DFT results

* Be$_3$CdZn$_2$Te$_6$ (space group P3m1): r2SCAN meta-GGA a 4.188 Å, c-axis lattice parameter 21.01 Å, volumetric mass density 5.389 g/cm³, average distance from each atom to its closest neighbor 2.533 Å
* YFCl$_2$ (space group P6$_3$/mmc): HSE06+D3 softest optical mode frequency at q = 0 (negative if unstable) 16.68 cm⁻¹
* ZrSnPtS$_6$ (space group P3m1), applied [1$\bar{1}$00]–[0001] shear of +1.5%: r2SCAN+D3(BJ) (remark: without LO-TO splitting) highest-frequency Γ mode without LO–TO splitting 368 cm⁻¹
* Ti6Al3C2N (space group Cm), +2.4% biaxial strain in the (010) plane, other dimensions held: MACE-MPA-0 (machine-learned potential) (remark: without LO-TO splitting) highest-frequency Γ mode without LO–TO splitting 612 cm⁻¹
* ZrAg$_5$O$_3$ (space group P31m): DFT (PBEsol) volumetric mass density 8.470 g/cm³, average distance from each atom to its closest neighbor 2.226 Å, a 5.321 Å, c-axis lattice parameter 5.426 Å, mean distance d$_{avg}$ of the 3 nearest atoms from the Ag site 2.465 Å
* Sr3PCl3 (space group Pm-3m): DFT (PBEsol) softest optical mode frequency at q = 0 (negative if unstable) 59.31 cm⁻¹, direction-averaged optical dielectric constant 4.442, average lattice thermal conductivity at 300 K 3.129 W/mK, isotopically pure lattice thermal conductivity κ$_{pure}$ at 300 K, averaged over x, y and z 3.144 W/mK, direction-averaged n(0) 2.108, extraordinary minus ordinary refractive index 0.000
* ZrTaVSi$_6$ (space group P2): r2SCAN meta-GGA volumetric mass density 6.252 g/cm³, average distance from each atom to its closest neighbor 2.540 Å, a 4.747 Å, cell length b 6.579 Å, c-axis lattice parameter 4.795 Å, β angle of the conventional unit cell 119.3 °
* In$_5$Al$_2$As$_4$P$_3$ (space group R3m), applied [1$\bar{1}$00]–[0001] shear of +6.75%: DFT (PBEsol) strain energy per atom 10.35 meV/atom, shearing stress 1.959 GPa
* Au3Cs3F3KRb2 (space group Cm, No. 8): r2SCAN meta-GGA electron band mass 0.50 m_0
* Cs$_2$GeCl$_5$I (space group I4mm), +0.75% (110) biaxial strain: HISS calculated bandgap 2.59 eV
* HgP$_2$ (space group P6$_3$/mmc), at a pressure of 8 GPa: rVV10 DOS within ~0.2 eV of E$_F$ 0.191 states/eV per atom
* CsInCl$_3$ (space group Fm$\bar{3}$m): HSE06 hybrid DFT calculated E$_g$ (direct) 2.594 eV; vs experiment: CsInCl3 (charge-ordered distorted double perovskite, I4/m): optical gap = 3.0 eV (300 K, optical absorbance)
* Mg$_4$YSc$_3$Ir$_2$ (space group Amm2), -1.5% (010) biaxial strain: r2SCAN meta-GGA lattice strain Δd/d$_0$ of the (010) planes 1.684 %
* Al4Sb3As (space group R-3m), at 1.5 GPa: PET-MAD-S 1.6 (machine-learned potential) softest optical mode frequency at q = 0 (negative if unstable) 57.53 cm⁻¹
* hexagonal close-packed Pb, initially C2/m: DFT (PBEsol) (remark: doubtful) ΔE vs. FCC 5.85 meV/atom
* Sb4GaNAs4 (space group I-4): r2SCAN meta-GGA atomic volume 24.7 Å3/atom
* HfFe$_2$Pd$_9$ (space group P$\bar{3}$m1): vdW-DF-cx (remark: not the ground state) magnetization M 0.71 μ_B/atom
* 2H-SnS$_2$, +1.6% [11$\bar{2}$0] uniaxial strain, lateral dimensions fixed: vdW-DF2 strain energy per atom 1.822 meV/atom, σ (uniaxial, tension positive) 1.419 GPa
* InGeCrF$_6$ (space group P3), -0.75% uniaxial deformation along [11$\bar{2}$0]: rVV10 a 5.704 Å, volumetric mass density 3.985 g/cm³, average distance from each atom to its closest neighbor 2.011 Å, average Poisson strain 0.376 %
* GaAl$_2$P$_3$ (space group I$\bar{4}$m2), +2.4% [001] uniaxial strain, lateral dimensions fixed: DFT (PBEsol) strain energy per atom 4.514 meV/atom, σ (uniaxial, tension positive) 3.058 GPa
* RbNa$_2$SbO$_4$ (space group I$\bar{4}$2m): r2SCAN+D3(BJ) static dielectric constant 6.0
* KGeSb (space group R3m): PET-OMat-S (machine-learned potential) (remark: without LO-TO splitting) highest-frequency Γ mode without LO–TO splitting 209 cm⁻¹
* ZrV$_2$B$_6$ (space group P6/mmm): r2SCAN meta-GGA formation enthalpy -0.78 eV per atom
* Cs2NaRhF6 (space group Fm-3m, cubic): r2SCAN meta-GGA formation enthalpy -2.65 eV per atom
* WO$_2$ (space group Fm$\bar{3}$m): PET-MAD-S 1.6 (machine-learned potential) softest optical mode frequency at q = 0 (negative if unstable) 409.8 cm⁻¹
* HfNiGa (space group I4mm): r2SCAN+rVV10 formation enthalpy -0.43 eV per atom
* SrPb$_3$Se$_4$ (space group Cmmm): HLE17 (remark: doubtful) m$_h$* (harmonic average over directions) 0.220 m_0
* W$_3$Ge$_5$As (space group C2): r2SCAN meta-GGA softest optical mode frequency at q = 0 (negative if unstable) 97.48 cm⁻¹
* CaMn2NAs (space group Cmcm): PET-OMat-S (machine-learned potential) (remark: not the ground state) atomic volume 14.0 Å3/atom
* BaCu2As2 (space group P4/nmm), +3.6% shear strain between [001] and [100]: HSE06 hybrid DFT (remark: without LO-TO splitting) highest-frequency Γ mode without LO–TO splitting 183 cm⁻¹
* Pb$_2$SnS$_2$Te (space group P$\bar{3}$m1), at a pressure of 6 GPa: DFT (PBEsol) calculated bandgap 0.00 eV
* C16 Zr$_2$Ni: HISS+SOC atomic volume 18.4 Å3/atom; vs experiment: volume = 18.47 Å³/atom (diffraction)